Computed values

crystal, space group, case, theory, remark, result, experiment
BaGd2ZnO5, "Pnma, no. 62", -, HSEsol, -, calculated least direct gap 4.52 eV, -
La2ZrS5, "Pnma, no. 62", -, optB88-vdW, -, calculated band gap 1.15 eV, -
CoGa2O4 (cobalt gallate), "Imma, no. 74", structure optimized with r2SCAN+U, G0W0@r²SCAN+U, -, calculated least direct gap 2.69 eV, -
NbCo3, "P6_3mc, no. 186", -, r²SCAN+D3, -, lattice constant a 4.693 Å; lattice constant c 15.532 Å, -
cyanospinel potassium mercuricyanide, -, -, revTPSS, -, calculated least direct gap 6.23 eV, -
celestine (SrSO4), Pnma, -, vdW-DF-cx, -, volume 12.8 Å³ per atom, volume = 12.79 Å³/atom (diffraction)
BaMn2P2, "I4/mmm, no. 139", -, HSE06+D3, -, calculated least direct gap 1.25 eV, -
Ba2YCu3O7, Pmmm, -, r2SCAN meta-GGA, -, lattice constant b 3.871 Å; lattice constant c 11.637 Å, "a = 3.82, b = 3.88, c = 11.662 Å (diffraction, on the paper's own axes)"
C15 HfV2, "Fd-3m, no. 227", -, PBE+D3, -, longitudinal speed of sound 4.03 km/s; transverse speed of sound 0.673 km/s; Debye temperature 91.4 K, "Debye temperature = 187 K (Laves phase, calorimetric)"
tetragonal zircon bismuth vanadium tetraoxide, -, -, rev-vdW-DF2, -, volume 14.5 Å³ per atom, volume = 14.63 Å³/atom (diffraction)
rock-salt lead monotelluride, -, -, vdW-DF3-opt2, without LO-TO splitting, top optical phonon 40 cm⁻¹, "highest zone-centre phonon = 18 cm⁻¹ (rock salt, 5 K, optical spectroscopy)"
Ga4SnS7, "Pc, no. 7", -, "HSE06, corrected for spin-orbit coupling", -, calculated least direct gap 3.38 eV, band gap = 3.1 eV (monoclinic)
YAl2, Fd-3m, -, rVV10, -, volume 20.3 Å³ per atom, -
CoGa3, "P4_2/mnm, no. 136", -, r²SCAN+D4, -, spin moment of Co 0.00 μB, -
orthoferrosilite (iron(II) metasilicate), -, -, r2SCAN meta-GGA, in its own antiferromagnetic order, net moment 0.00 μB per atom, -
EuGa2Se4, "Fddd, no. 70", based on the r²SCAN-rVV10 crystal structure, B3LYP, -, calculated least direct gap 2.22 eV, -
gaspéite (nickelous carbonate), -, -, BEEF-vdW, in its own antiferromagnetic order, net moment 0.00 μB per atom, -
chalcopyrite ZnSnP2, I-42d, -, r²SCAN0, -, electronic permittivity 8.90, "electronic permittivity = 8.08 (chalcopyrite, 300 K)"
tetragonal spinel lithium zinc niobate, -, -, HSE06+D3, -, lattice constant a 6.020 Å; lattice constant c 8.289 Å, a = 6.098 Å (tetragonally distorted spinel)
cubic perovskite rubidium cobalt trifluoride, -, -, B3LYP, -, calculated band gap 4.86 eV, -
layered LiVO2, "R-3m, no. 166", -, LAK, -, calculated band gap 0.70 eV, -
rock-salt KCl, Fm-3m, -, rev-vdW-DF2, -, elastic constant C33 47.8 GPa; elastic constant C44 6.3 GPa; elastic constant C66 6.3 GPa, C44 = 6.28 GPa (single crystal)
CsCdAuS2, "Cmme, no. 67", -, r²SCAN0, -, energy of formation -0.94 eV per atom, -
LiOH, P4/nmm, -, HSE06 hybrid DFT, -, lattice constant a 3.527 Å; lattice constant c 4.573 Å, "a = 3.549, c = 4.334 Å (tetragonal, single crystal, single-crystal neutron diffraction)"
CsCl-type HoRh, -, -, optB88-vdW, 4f moments left out, net moment 0.00 μB per atom, -
WOCl4, I4, -, BLYP, -, volume 73.3 Å³ per atom, volume = 23.94 Å³/atom (diffraction)
ZnWO4 (zinc tungsten oxide), "P2/c, no. 13", -, DFT (PBEsol), -, isotropic shear modulus 54.4 GPa; isotropic Young's modulus 146 GPa; isotropic Poisson's ratio 0.345; elastic constant C11 232 GPa; elastic constant C12 112 GPa; elastic constant C13 122 GPa, -
KZn4(BO3)3, P2/c, on the r2SCAN structure, HSE06 hybrid DFT, -, calculated band gap 4.75 eV, -
LuNiC2, "Amm2, no. 38", -, r2SCAN meta-GGA, -, longitudinal speed of sound 5.88 km/s; transverse speed of sound 3.42 km/s; Debye temperature 496 K, "LuNiC2 (monoclinic CDW superstructure, Cm): Debye temperature = 500 K (single crystal, calorimetric, low temperature specific heat)"
siderite (FeCO3), R-3c, -, B3LYP, -, bulk modulus 111 GPa, "bulk modulus = 117 GPa (calcite structure, powder, 300 K, high-pressure XRD)"
K3NaSn3Se8, "P4/nbm, no. 125", based on the r²SCAN-rVV10 crystal structure, "r²SCAN+rVV10 with independent particles and HSE06's gap, where absorption reaches 1 per μm", -, calculated optical gap 2.50 eV, K3NaSn3Se8 (tetragonal): band gap = 2.2 eV
CsSnI3 (caesium tin iodide), "Pnma, no. 62", -, MS2, it relaxed far from the starting structure, lattice constant a 8.903 Å; lattice constant b 12.436 Å; lattice constant c 8.576 Å, "a = 10.35, b = 4.763, c = 17.684 Å (300 K, X-ray diffraction, on the paper's own axes)"